With HSE06@PBE, we obtain for the (001) surface of PtPdSe2S2 in P21/c (8.4 Å film) a computed band gap E<sub>g</sub> of 0.56 eV. Calculations on Mo<sub>2</sub>W(001) surface in #69 (13.4 Å thick film) with DFT-PBEsol yield a computed band gap E<sub>g</sub> of 0.00 eV. Calculations on β-Sn<sub>3</sub>N<sub>4</sub>(0001) surface (3.4 Å thick film) with DFT (r2SCAN) yield a computed band gap E<sub>g</sub> of 1.52 eV. As measured, bulk Sn3N4 (Fd-3m) has a band gap of 1.6 eV (powder, soft X-ray absorption and emission spectroscopy). Calculations on a sheet of Fe2VSe4 in C2/m (1 layer) with rev-vdW-DF2 yield a computed band gap E<sub>g</sub> of 0.00 eV. With HSE06@PBE, we obtain for the (100) surface of MgZnF4 in Cmmm (12.9 Å film) a computed band gap E<sub>g</sub> of 7.08 eV. Calculations on Sn<sub>3</sub>S<sub>2</sub> in #11 with rev-vdW-DF2 yield a computed band gap E<sub>g</sub> of 0.00 eV. Calculations on a two-dimensional (2D) nanosheet of Si<sub>3</sub>H in #164 (2-layer) with HSEsol yield a computed band gap E<sub>g</sub> of 1.46 eV. Calculations on monoclinic NbAlO<sub>4</sub> in #12 with hybrid DFT (HSE06) yield a computed band gap E<sub>g</sub> of 5.08 eV. Calculations on rocksalt InAs(001) surface (14.1 Å thick film) with rSCAN yield a computed band gap E<sub>g</sub> of 0.00 eV. In the lab, bulk InAs (F-43m) shows a band gap of 0.35 eV (bulk). With hybrid DFT (HSE06), we obtain for Pb<sub>3</sub>S<sub>2</sub>Se in #164 a computed band gap E<sub>g</sub> of 0.91 eV. Calculations on SnTiSe<sub>4</sub>(110) surface in #74 (5.2 Å thick film) with DFT-PBEsol yield a computed band gap E<sub>g</sub> of 0.43 eV. Calculations on a two-dimensional structure of Hf1 S2 Se2 Ta1 with DFT-PBE yield a computed band gap E<sub>g</sub> of 0.00 eV.